{"compound": "Ta2Mo5 intermetallic", "space_group": "C2/m, No. 12", "system": "same cell size and shape as V2Mo5", "method": "r2SCAN", "elastic Debye temperature [K]": 446.1}
{"compound": "Ca2CoO3", "space_group": "C2/m", "method": "PBEsol", "remark": "not the ground state", "volume [Å³/atom]": 12.0, "measured": "Ca2CoO3 (Cm): volume 19.71 Å³/atom (diffraction)"}
{"compound": "potassium sodium yttrium chloride (KNa2YCl6)", "space_group": "R3, No. 146", "method": "PBEsol", "remark": "without LO-TO splitting", "top optical phonon [cm-1]": 263}
{"compound": "Cd3Zn3S2Te4", "space_group": "Pm", "method": "r2SCAN", "density [g/cm³]": 5.393, "mean distance to the nearest neighbour [Å]": 2.554, "lattice constant a [Å]": 7.516, "lattice constant b [Å]": 4.302, "lattice constant c [Å]": 10.55, "β of the conventional cell [°]": 90.26}
{"compound": "C54 TiGe2", "system": "-1.5% uniaxial strain parallel to [010]", "method": "PET-MAD-S 1.6 (machine-learned potential)", "energy relative to the unstrained cell [meV/atom]": 1.849, "uniaxial stress, positive in tension [GPa]": -2.546}
{"compound": "C12H12N2Te2", "space_group": "P-1", "system": "at 1 GPa", "method": "rVV10", "calculated band gap [eV]": 1.03}
{"compound": "ZrPd6Ga intermetallic", "space_group": "Amm2, No. 38", "method": "PET-OMat-S (machine-learned potential)", "shear modulus (Hill average) [GPa]": 54.96, "Young's modulus (Hill average) [GPa]": 147.4, "highest zone-centre vibration of the computed cell [cm⁻¹]": 210.9, "energy relative to the P4/mmm order [meV/atom]": 14.47, "Poisson's ratio (Hill average)": 0.341, "longitudinal speed of sound in a polycrystal [km/s]": 4.652}
{"compound": "lanthanum gallium aluminum antimonide (La2GaAl2Sb)", "space_group": "P-6m2, No. 187", "method": "LAK", "remark": "doubtful: it includes the strain energy of another functional's geometry", "energy of formation [eV/atom]": -0.67}
{"compound": "calcium bismuth iodide (Ca2BiI)", "space_group": "P4/mmm, No. 123", "method": "WC", "bulk modulus [GPa]": 34}
{"compound": "ordered In0.8Al0.2P", "space_group": "I-4m2, No. 119", "method": "r2SCAN", "hole mass (harmonic mean over directions) [m_e]": 0.222}
{"compound": "Ag12In3Sn intermetallic", "space_group": "P4/mmm, No. 123", "method": "r2SCAN", "density of states within about 0.4 eV of the Fermi level [states/eV per atom]": 0.285}
{"compound": "VW2 intermetallic", "space_group": "P2_1/m, No. 11", "method": "PET-OMat-S (machine-learned potential)", "lowest optical phonon at the zone centre (negative if imaginary) [cm⁻¹]": 109.9}
{"compound": "Ti7Mo6 intermetallic", "space_group": "R-3m, No. 166", "system": "+1.5% isotropic strain within the (0001) plane", "method": "MACE-MPA-0 (machine-learned potential)", "energy relative to the unstrained cell [meV/atom]": 6.402, "mean in-plane stress, positive in tension [GPa]": 3.924}
{"compound": "cesium silver rhodium chloride (Cs2AgRhCl6)", "space_group": "Fm-3m, No. 225", "method": "PBEsol", "hole mass (harmonic mean over directions) [m_e]": 2.811}
{"compound": "ordered Hf0.8Zr0.2S1.2Se0.8", "space_group": "P3m1, No. 156", "method": "rev-vdW-DF2", "energy of formation [eV/atom]": -1.58}
{"compound": "Cu2SiTe3", "space_group": "Cm", "system": "Cm order", "method": "r2SCAN", "volume [Å³/atom]": 26.2}
{"compound": "S6 Se2 Ta3 V1", "space_group": "P3m1, No. 156", "method": "LDA", "remark": "doubtful: it includes the strain energy of another functional's geometry", "energy of formation [eV/atom]": -1.04}
{"compound": "stannite Cu2CdGeSe4", "space_group": "I-42m, No. 121", "system": "-4.5% isotropic strain within the (100) plane", "method": "SOGGA", "volume [Å³/atom]": 21.7}
{"compound": "N2 Na2 Si1", "space_group": "C2/m, No. 12", "method": "PBEsol", "mean distance from the Si site to its 2 nearest neighbours [Å]": 1.612}
{"compound": "Mn2CoIn", "space_group": "F-43m", "method": "LDA", "remark": "doubtful", "net moment [μB/atom]": 0.48, "measured": "saturation moment per atom 0.475 μB (polycrystal, 5 K, SQUID)"}
{"compound": "barium aluminum phosphide (Ba2AlP2)", "space_group": "Cmc2_1, No. 36", "system": "same cell size and shape as Ba2InP2", "method": "rMS-RPBEl", "remark": "doubtful", "density of states within about 0.2 eV of the Fermi level [states/eV per atom]": 0.308}
{"compound": "MgSc2Fe", "space_group": "P4/mmm", "system": "+1% biaxial strain in the (001) plane", "method": "r2SCAN", "remark": "doubtful", "mean Fermi velocity [10⁵ m/s]": 3.379}
{"compound": "sodium lithium zinc sulfide (NaLiZnS2)", "space_group": "Cm, No. 8", "system": "same cell size and shape as NaLiMnS2", "method": "B3PW91", "calculated band gap [eV]": 3.22, "measured": "unstrained NaLiZnS2 (alloy, P-3m1): band gap 3.41 eV (UV-Vis transmission)"}
{"compound": "silver copper chromium telluride (Ag2Cu2CrTe4)", "space_group": "C2/m, No. 12", "method": "PET-OMat-S (machine-learned potential)", "lowest optical phonon at the zone centre (negative if imaginary) [cm⁻¹]": 39.05}
{"compound": "Al3 Bi1 Ga1 P3", "space_group": "R3m, No. 160", "method": "PBEsol", "remark": "without LO-TO splitting", "top optical phonon [cm-1]": 402}
{"compound": "sodium strontium iron nitride (NaSr2Fe2N3)", "space_group": "C2/c, No. 15", "system": "-4.5% axial strain along [100] at fixed cross-section", "method": "PET-OMat-S (machine-learned potential)", "energy relative to the unstrained cell [meV/atom]": 9.129, "uniaxial stress, positive in tension [GPa]": -4.210}
{"compound": "palladium platinum silicide (PdPtSi2)", "space_group": "P4mm, No. 99", "method": "HSE03", "volume [Å³/atom]": 14.2}
{"compound": "L10 FeNi", "space_group": "P4/mmm, No. 123", "system": "-1.2% uniaxial strain parallel to [001]", "method": "PET-OMat-S (machine-learned potential)", "energy relative to the unstrained cell [meV/atom]": 0.800, "uniaxial stress, positive in tension [GPa]": -1.904}
{"compound": "C7H4F2Se", "space_group": "P2_1/m, No. 11", "system": "at a pressure of 1 GPa", "method": "r²SCAN+D3(BJ)", "remark": "doubtful: the cell isn't fully relaxed; without LO-TO splitting", "top optical phonon [cm-1]": 3212}
{"compound": "gallium yttrium nitride (Ga4Y3N7)", "space_group": "R3m, No. 160", "method": "r2SCAN", "volume [Å³/atom]": 11.6}
{"compound": "lanthanum niobium phosphide (LaNbP2)", "space_group": "R-3m, No. 166", "method": "LDA", "remark": "doubtful: it includes the strain energy of another functional's geometry", "energy of formation [eV/atom]": -1.16}
{"compound": "Sc4PtNi2Ga intermetallic", "space_group": "R-3m, No. 166", "method": "HSEsol", "volume [Å³/atom]": 16.6}